DFT results

r2SCAN run on rhombohedral Pd3IrY3 [R-3], (4-3-11) facet finished: workfunction = 3.47 eV
HSE06 run on BaSr2Fe2N4 [Immm] finished: theoretical direct band gap = 1.54 eV
r2SCAN+rVV10 run on monoclinic LaC9 [C2/m] finished: bulk modulus B_0 = 112 GPa
r2SCAN+rVV10 run on monoclinic ordered In3AsSe2.5S0.5 [Cm] finished: modulus of rigidity = 20 GPa, Young's modulus = 52 GPa
r2SCAN+U run on Ca6CoFe(SeO3)8 [I-4] finished: average volume per atom = 16.2 A^3/atom
r2SCAN+rVV10 run on MgSnSe3 [Fddd] finished: average volume per atom = 24.9 A^3/atom
r2SCAN run on tetragonal Hf3GeO8 [I-42m], (001) facet finished: ΔE_ads of undissociated H2 at the r²SCAN level = -0.11 eV
RPBE run on rhombohedral Ti3HfC3N [R3m], (01-18) facet (remark: on the second side of (01−18), N next to Hf, H to C) finished: DFT-RPBE energy of side-by-side NH3 dissociation products = -0.57 eV
HSE06 run on SrO [P63/mmc] finished: theoretical direct band gap = 4.54 eV, theoretical band gap with SOC = 4.54 eV, density = 5.10 g/cc, ΔE vs. competing phases = 94 meV per atom; vs experiment: SrO (Fm-3m): band gap 5.8 eV; SrO (NaCl structure, Fm-3m): smallest direct gap 5.79 eV (2 K, at X); SrO (rock-salt, Fm-3m): density 5.1 g/cm³
r2SCAN run on tetragonal RuZr2ThBa24O32 [P4/mmm] finished: density = 5.66 g/cc, cohesion energy = 5.58 eV per atom
r2SCAN run on monoclinic Ti2Hf5NaSi7Te7 [C2/c] finished: ⟨γ⟩_Wulff = 0.29 J/m², Wulff area ratio A_{hkl}/A_total for the dominant form = 79 %, flatness of the equilibrium crystal shape = 7.27, elongation of the equilibrium crystal shape = 1.06, Wadell sphericity of the Wulff polyhedron = 0.52, 5 nm particle formation energy = -0.666 eV per atom
r2SCAN run on monoclinic TaSnO4 [C2/c], (100) facet finished: surface formation energy = 0.47 J/m²
r2SCAN run on tetragonal SnIr2Ti2Te [P-4m2] finished: density = 10.39 g/cc, ΔE vs. competing phases = -34 meV per atom, cohesion energy = 5.66 eV per atom
r2SCAN run on rhombohedral AlBiO3 [R3c] finished: density = 8.47 g/cc, ΔE vs. competing phases = 53 meV per atom, cohesion energy = 5.14 eV per atom; vs experiment: density 8.201 g/cm³ (perovskite, from unit-cell volume)
r2SCAN+rVV10 run on β-GeSe2 [P21/c] finished: formation energy from the elements = -0.29 eV per atom; vs experiment: formation enthalpy -102 kJ/mol, or -0.353 eV per atom (by combustion calorimetry in fluorine)
r2SCAN run on hexagonal Re2WN [P-6m2] finished: modulus of rigidity = 164 GPa, Young's modulus = 432 GPa